Simulation summary

H4Na2Pd (No. 139)
functional: PET-MAD-S 1.6 (machine-learned potential)
volume: 13.0 Å³ per atom

AlGa2InSb4 (No. 46)
functional: PET-MAD-S 1.6 (machine-learned potential)
volume: 30.6 Å³ per atom

Ca2O6RuSc (No. 148)
functional: GGA-PBE
volume: 12.3 Å³ per atom

SnSi5GeC5 (Cm)
functional: GGA-PBEsol
volume: 12.7 Å³ per atom

Ge2S5SbSc (No. 156)
functional: r²SCAN+rVV10
volume: 21.2 Å³ per atom

Mg3O5Zn2 (No. 12)
functional: DFT-LDA
volume: 9.2 Å³ per atom

CuAu-ordered AsGa2P (No. 115)
functional: PBEsol+D3
volume: 21.4 Å³ per atom

rutile TiO2 (P42/mnm)
functional: r²SCAN
volume: 10.5 Å³ per atom
measured: volume 10.41 Å³/atom (diffraction)

zinc-blende GeSi
functional: GGA-PBEsol
volume: 21.5 Å³ per atom

Cu
functional: DFT-LDA
volume: 10.9 Å³ per atom
measured: volume 11.60 Å³/atom (diffraction)

Ta4Cu3PtAl8 (Immm)
functional: PET-OMat-S (machine-learned potential)
volume: 15.7 Å³ per atom

AlSb
functional: PBE+D4
volume: 29.1 Å³ per atom
measured: volume 28.86 Å³/atom (diffraction)